Computed values

crystal & space group & system & functional & theoretical band gap [eV] & experiment \\
\hline
CoNiPt$_2$ & #8 & - & DFT (PBEsol) & 0.0 & - \\
ordered Mg$_{0.5}$Zn$_{0.5}$F$_2$ & #113 & +2% equibiaxial strain in (001), other strain components zero & DFT (PBE) & 4.6 & - \\
calcite-type CO$_3$Zn & - & - & GW (G0W0@PBE) & 6.2 & - \\
cubic Laves phase Co$_2$Nb & - & - & LAK & 0.0 & band gap 0 eV (MgCu2 type, a metal, no gap) \\
rhombohedral Ba$_2$BiO$_6$Ta & - & biaxially strained by +1.5% in the (10$\bar{1}$0) plane & DFT (PBE) & 2.4 & Ba2BiO6Ta (R-3): band gap 3.2 eV (film, 40 nm, optical absorption) \\
CoNiRu$_2$Si$_8$ & #8 & - & revTPSS & 0.0 & - \\
MgS$_2$SeZn$_2$ & #44 & - & HSE06@PBE & 3.2 & - \\
ordered Ga$_{0.5}$Al$_{0.5}$N & #156 & ε_[11$\bar{2}$0] = -0.75%, uniaxial & GW (G0W0@PBE) & 4.5 & - \\